Calculated properties

GaMnCu<sub>2</sub>Se<sub>4</sub> (I-4), [001] axis strained uniaxially by +1% | GGA-PBEsol | cell volume per atom: 21.4 Å^3/atom
SnTi<sub>2</sub>PbO<sub>6</sub> (P4/mmm), under 3 GPa pressure | GGA-PBEsol | cell volume per atom: 11.8 Å^3/atom
WMoSe<sub>4</sub> (P-3m1), [11-20] axis strained uniaxially by +2.4% | PBE+D3(BJ) | cell volume per atom: 20.1 Å^3/atom
Ti<sub>2</sub>ZrHfO<sub>8</sub> (Cm) | GGA-PBEsol | cell volume per atom: 13.2 Å^3/atom
ZrHf<sub>3</sub>N<sub>4</sub> (C2/m) | DFT-LDA | cell volume per atom: 11.3 Å^3/atom
SnTi<sub>3</sub>O<sub>8</sub> (C2/m), (001) biaxial strain, ε = +2.4% | GFN1-xTB (tight binding) | cell volume per atom: 9.4 Å^3/atom
Li<sub>3</sub>SbO<sub>4</sub> (I4/mmm) | GGA-PBE | cell volume per atom: 9.9 Å^3/atom [experiment: Li3SbO4 (P2/c): volume 9.49 Å³/atom (293 K, diffraction)]
Ga<sub>2</sub>InLuO<sub>6</sub> (Cm) | SevenNet-l3i5 (machine-learned potential) | cell volume per atom: 12.5 Å^3/atom
Ga4PAs2Sb (Cm) | GFN1-xTB (tight binding) | cell volume per atom: 24.8 Å^3/atom
BiCdS<sub>2</sub>Cl (Pnma) | GGA-PBE | cell volume per atom: 24.8 Å^3/atom [experiment: volume 23.76 Å³/atom (293 K, diffraction)]
rock-salt SnTe (Fm-3m), under 0.5 GPa pressure | PW91 | cell volume per atom: 32.3 Å^3/atom [experiment: SnTe (Fm-3m) at ambient pressure: volume 31.11 Å³/atom (diffraction)]
Ge<sub>5</sub>Se<sub>2</sub>Te<sub>3</sub> (R-3m), under 0.5 GPa pressure | PET-OMat-S (machine-learned potential) | cell volume per atom: 25.0 Å^3/atom
Al<sub>2</sub>IrLi (Fm-3m) | GGA-PBE | cell volume per atom: 13.8 Å^3/atom [experiment: volume 13.54 Å³/atom (diffraction)]
CaCd2As2 (P-3m1) | r²SCAN | cell volume per atom: 24.3 Å^3/atom [experiment: volume 23.99 Å³/atom (diffraction)]
Cd<sub>5</sub>S<sub>2</sub>Se<sub>2</sub>Te (I-4m2), [001] axis strained uniaxially by -3% | GGA-PBEsol | cell volume per atom: 27.6 Å^3/atom
fluorite-type SnO<sub>2</sub>, under 3 GPa pressure | GGA-PBE | cell volume per atom: 11.2 Å^3/atom [experiment: SnO2 (P42/mnm) at ambient pressure: volume 11.97 Å³/atom (diffraction)]
Ba4SrCr5O14 (P-3m1) | PBE+U | cell volume per atom: 14.6 Å^3/atom
AgLiF<sub>2</sub> (Cm), [100] axis strained uniaxially by -2.4% | GGA-PBEsol | cell volume per atom: 11.5 Å^3/atom
10H-ZnS, [11-20] axis strained uniaxially by -3% | GGA-PBEsol | cell volume per atom: 19.0 Å^3/atom [experiment: unstrained ZnS (10-layer polytype, P63mc): volume 19.76 Å³/atom (diffraction)]
CrHfBa<sub>2</sub>O<sub>6</sub> (P4/mmm) | GGA-PBE | cell volume per atom: 13.7 Å^3/atom
La<sub>4</sub>O<sub>4</sub>SSe (P2/m), (001) biaxial strain, ε = +3.6% | RPBE | cell volume per atom: 21.9 Å^3/atom
CuTa (Pm-3m), initialized in the P4/mmm phase | PET-OMat-S (machine-learned potential) | cell volume per atom: 15.1 Å^3/atom
HfSnO<sub>4</sub> (Cmmm) | r²SCAN | cell volume per atom: 12.3 Å^3/atom
cubic perovskite TiBaO<sub>3</sub>, (110) biaxial strain, ε = -3% | SevenNet-0 (machine-learned potential) | cell volume per atom: 12.6 Å^3/atom [experiment: unstrained TiBaO3 (Pm-3m): volume 13.61 Å³/atom (diffraction)]